First-principles data

- Hf3SiO8 (space group P-43m): DFT-r2SCAN (remark: without LO-TO splitting) highest zone-center phonon frequency 829 cm-1
- KLa2NbO6 (space group C2/m), +1% biaxial strain in the (001) plane: PET-MAD-S 1.6 (machine-learned potential) lowest optical phonon at the zone centre (negative if imaginary) 88.79 cm⁻¹
- In3AsS3 (space group Cm): DFT-r2SCAN (remark: doubtful) hole mass (harmonic mean over directions) 0.710 m_e
- Al4PSb3 (space group P3m1): r2SCAN+SOC calculated smallest direct gap 0.370 eV
- MgZrIrNi (space group F-43m): DFT-PBEsol lowest optical phonon at the zone centre (negative if imaginary) 133.6 cm⁻¹
- PdCu2Sn4 (space group R-3m): SevenNet-0 (machine-learned potential) formation energy -0.2 eV/atom
- ordered InP0.5As0.25Sb0.25 (space group P3m1), -1% biaxial strain in the (0001) plane: GFN1-xTB (tight binding) energy relative to the unstrained cell 1.736 meV/atom, mean in-plane stress, positive in tension -0.978 GPa
- CuAu-ordered Ga0.5Al0.5N (space group P-4m2), at 16 GPa: DFT (LDA) volume 10 Å³/atom
- θ-Al2Cu (space group I4/mcm): vdW-DF-C09 volume 15 Å³/atom; vs measured: volume 14.96 Å³/atom (diffraction)
- Ga2Al4P3Bi3 (space group P-4m2): PET-MAD-S 1.6+D3(BJ) (machine-learned potential) volume 25 Å³/atom
- Sr2MnO3 (space group Immm): MS1 net magnetic moment 0.5 μB/atom
- ZrPt2S2Se4 (space group Cm): r2SCAN+D3(BJ) (remark: without LO-TO splitting) highest zone-center phonon frequency 356 cm-1
- Pt2PdSi (space group Fmmm): r2SCAN+SOC density of states within about 0.4 eV of the Fermi level 0.328 states/eV per atom
- Hf2Mo3Pt (space group R-3m): DFT-PBEsol (remark: without LO-TO splitting) highest zone-center phonon frequency 304 cm-1
- CsNaCdTe2 (space group I-4m2): PET-OMAD-S (machine-learned potential) lowest optical phonon at the zone centre (negative if imaginary) 43.90 cm⁻¹
- A15 Mo3Si (space group Pm-3n), on the lattice of Ti3Si: DFT-PBEsol density of states within about 0.2 eV of the Fermi level 0.518 states/eV per atom